DFT results

Formula; Symmetry; Functional; Volume per atom [A^3/atom]; lab value
Ga4SbAs3; Amm2; PBEsol; 26; -
ZnHg5Te6; P31m, trigonal; Stillinger-Weber (force field); 33; -
Rh3GeBi2; Cmc21, orthorhombic; r2SCAN+D3(BJ); 19; -
CaYPTe; R3m, rhombohedral; MACE-MPA-0 (machine-learned potential); 27; -
Rb2LiMnH6; P-3m1, trigonal; MACE-MPA-0 (machine-learned potential); 14; -
CoPt; P4/nmm, tetragonal; PBEsol; 13; CoPt (P4/mmm): volume 13.34 Å³/atom (diffraction)
Ag2TeI6; R-3, rhombohedral; HSE06+D3; 37; -
ordered Mg0.75Hg0.25Te0.5Se0.5; Cmm2, orthorhombic; PBEsol; 30; -
Nb5SeO; Cmmm; rVV10; 19; -
TiSbSe; Immm; PBEsol; 20; -
AuAg3In8; Pm-3m, cubic; SevenNet-0 (machine-learned potential); 25; -
BaSrIr4CuSb3; I212121, orthorhombic; PET-OMat-S (machine-learned potential); 22; -
Na2CdSiSe2S2; C2, monoclinic; HSE06; 23; -
BaHfAs2; C2/m, monoclinic; r2SCAN+rVV10; 26; -
Rh12TiAl3; Fmm2; r2SCAN; 14; -
Cs3Rb2CuSb2; R-3m, rhombohedral; HSE06; 43; -
OsSbS; P21/c, monoclinic; PET-MAD-S 1.6 (machine-learned potential); 19; -
FePd4Co2Pt2; C2/m, monoclinic; EAM (force field); 14; -
CdMg2S2Se; Cm, monoclinic; r2SCAN; 25; -
BaAu2GaAl; I-4m2, tetragonal; PBEsol; 22; -
YMn2Ge2; I4/mmm, tetragonal; PBEsol; 16; -
CaAuZn2Ga; Fmm2; r2SCAN; 19; -
La2Cu3Ga6; P-62m, hexagonal; r2SCAN; 19; -
Rb2MoCl4Br2; I4/mmm, tetragonal; PBEsol; 29; -